At the OFR2 level, trigonal Pt2HfS2Se4 (P3m1, No. 156) (-1.6% biaxial strain in the (0001) plane) shows a calculated smallest direct gap of 1.124 eV.
According to GW (G0W0 from r2SCAN), Pb7SSe5Te (R3m) (+3% uniaxial strain along [0001]) has a calculated smallest direct gap of 0.785 eV.
According to DFT (r2SCAN), rhombohedral Al4ZnAs4Te (R3m, No. 160) has a calculated smallest direct gap of 1.856 eV.
At the HSEsol level, trigonal Zn7CdS6Se2 (P3m1, No. 156) shows a calculated smallest direct gap of 2.356 eV.
According to hybrid DFT (HSE06), Mg2CdHg3O6 (C2/m) has a calculated smallest direct gap of 3.141 eV and a hole effective mass (harmonic mean over directions) of 1.569 m0.
At the B1WC level, triclinic C8H9NOSe (P-1, No. 2) (at 1.5 GPa) shows a calculated smallest direct gap of 4.071 eV.
When Xe (Fm-3m) at ambient pressure is measured, the band gap is 9.28 eV (experimental value quoted from Haensel et al.). At the r2SCAN+D3(BJ)-ATM+SOC level, hexagonal xenon (P6_3/mmc, No. 194) (at 3 GPa) shows a calculated smallest direct gap of 6.771 eV.
According to HSE12, triclinic SnPbS2 (P-1, No. 2) has a calculated smallest direct gap of 1.665 eV.
According to HSE06+D3, n-butane (C4H10) (-1.2% biaxial strain in the (001) plane) has a calculated smallest direct gap of 8.536 eV.
According to DFT (r2SCAN), orthorhombic Al4GaAs4Sb (Imm2, No. 44) (-0.75% biaxial strain in the (001) plane) has a calculated smallest direct gap of 1.315 eV.
At the hybrid DFT (HSE06) level, tetragonal Al2CuAgS4 (I-42m, No. 121) (at 20 GPa) shows a calculated smallest direct gap of 3.401 eV and a hole effective mass (harmonic mean over directions) of 0.567 m0.
At the HLE17 level, Sc2YAlN4 (P4mm) (on the lattice of Sc2InAlN4) shows a calculated smallest direct gap of 0.425 eV.
According to DFT (PBEsol), vacancy-ordered double perovskite cesium hexachlorotellurate has a calculated smallest direct gap of 2.786 eV.
According to hybrid DFT (HSE06), rhombohedral CdPb3Se2Te2 (R-3m, No. 166) (on the lattice of Pb3ZnSe2Te2) has a calculated smallest direct gap of 1.188 eV.
At the hybrid DFT (HSE06) level, triclinic Pb2ZnMg3S4Se2 (P1, No. 1) shows a calculated smallest direct gap of 2.744 eV.
At the WC level, orthorhombic Ag2ZnMgCs2S4 (C222, No. 21) shows a calculated smallest direct gap of 2.107 eV.